DFT results

Crystal; Space group; System; Method; Result; observed
AlMn5Ti3; C2/m; -; r2SCAN; "modulus of rigidity 85 GPa; elastic modulus 177 GPa"; -
CrN3Th2; Immm; -; PBEsol+DMFT at 600 K; DMFT magnetic-ion character of the band-edge states (lesser of the two edge values, 0 if there is no gap or a broad band defines it) 0.00 %; -
BN5Sc4; Ama2; -; r2SCAN; "ρ_calc 3.93 g cm⁻³; energy relative to competing phases 80 meV atom⁻¹; E_coh 6.56 eV/atom"; -
AlGeTaO6; P42nm; -; r2SCAN+U; volume per atom 10.0 Å³ per atom; -
Cu2Hg2O5; P-1; -; r2SCAN+rVV10; volume per atom 12.3 Å³ per atom; -
NiV11O18; P1; -; HSE06; formation enthalpy -2.66 eV/atom; -
CrN2W; P-3m1; -; HSE06; theoretical bandgap 0.00 eV; -
BaN2Zr; I-42d; -; r2SCAN; "modulus of rigidity 30 GPa; elastic modulus 80 GPa"; -
MnInO(AsO4); P-1; -; r2SCAN+U+rVV10; "maximum local moment m_max 4.19 Bohr magnetons; energy advantage of parallel spin alignment over the best alternative arrangement -8 meV per magnetic atom"; -
CdCo2NbP3; Pmm2; -; r2SCAN+rVV10; "ρ_calc 6.42 g cm⁻³; energy relative to competing phases 290 meV atom⁻¹; E_coh 4.44 eV/atom; N(E_F) 0.51 per eV per atom"; -
Au2CsLi; I-42d; -; r2SCAN; net spin moment 0.00 μB per atom; -
Mg3Na2Pb2; P-42c; -; r2SCAN; net spin moment 0.00 μB per atom; -
Ba2BiNbO6; Fm-3m; -; r2SCAN; formation enthalpy -2.68 eV/atom; -
AlCuGaN4P; I-4; -; r2SCAN; "ρ_calc 5.06 g cm⁻³; energy relative to competing phases 48 meV atom⁻¹; E_coh 4.81 eV/atom"; -
CGeSn; P-3m1; -; r2SCAN; volume per atom 18.1 Å³ per atom; -
BaGa12O19 (barium hexagallate); P63mc; -; r2SCAN; "ρ_calc 6.31 g cm⁻³; energy relative to competing phases 0 meV atom⁻¹; E_coh 4.99 eV/atom"; -
Co2NiYZn2; Cmmm; -; r2SCAN; energy of the FM state above the lowest magnetic order (collinear or noncollinear) 13 meV per magnetic atom; -
Mn2SiO4 (dimanganese silicate); Pnma; -; r2SCAN; "max. AM spin splitting 0.16 eV; avg. altermagnetic splitting ΔE_avg 0.016 eV; energy of the lowest non-altermagnetic order relative to the lowest altermagnetic order 2.1 meV per magnetic atom"; -
B3Ir10Sb3; P-1; no spin; r2SCAN+rVV10; formation enthalpy -0.10 eV/atom; -
Cs2NiAs2; Cmcm; -; r2SCAN; "ρ_calc 4.86 g cm⁻³; energy relative to competing phases -34 meV atom⁻¹; E_coh 2.89 eV/atom"; -
BaCaO6Re2; Pmc21; -; HSE06; "maximum local moment m_max 1.28 Bohr magnetons; μ_0M_s 0.00 T; energy advantage of parallel spin alignment over the best alternative arrangement -404 meV per magnetic atom"; -
LiSm2Te5Y; Immm; -; r2SCAN; "ρ_calc 4.97 g cm⁻³; energy relative to competing phases 222 meV atom⁻¹"; -
Al2BiRh2; P-3m1; -; r2SCAN+rVV10; "ρ_calc 8.84 g cm⁻³; energy relative to competing phases 500 meV atom⁻¹; E_coh 4.76 eV/atom; N(E_F) 0.21 per eV per atom"; -
HfO5Ti2; P21; -; r2SCAN+U; "ρ_calc 5.76 g cm⁻³; energy relative to competing phases 29 meV atom⁻¹"; -
C3Cu2TaZr2; I4/mmm; -; r2SCAN; net spin moment 0.00 μB per atom; -
FIrO3; Imma; -; r2SCAN+rVV10; formation enthalpy -0.75 eV/atom; -
FeOs; P4/nmm; -; r2SCAN with spin-orbit coupling, self-consistent; "self-consistent r2SCAN magnetocrystalline anisotropy constant K -10.82 MJ/m³; MCA energy per magnetic atom calculated self-consistently with r²SCAN -1.764 meV"; -
SrLa2NiTe5; P21/m; -; r2SCAN; formation enthalpy -1.48 eV/atom; -
C2MnY; Cmcm; -; r2SCAN; net spin moment 0.47 μB per atom; -
LaMn2N3Ni; P6322; -; r2SCAN; formation enthalpy -0.48 eV/atom; -
hexagonal bismuth orthophosphate; P3121; -; r2SCAN; compression modulus 64 GPa; BiPO4 (monazite-type monoclinic (phase II), P21/c): bulk modulus 101 GPa (300 K, high-pressure powder XRD)
Au2MnSn3; R3m; -; r2SCAN; "maximum local moment m_max 4.33 Bohr magnetons; μ_0M_s 0.36 T; magnitude of the spin polarization at the Fermi level 3 %; energy advantage of parallel spin alignment over the best alternative arrangement 14 meV per magnetic atom"; -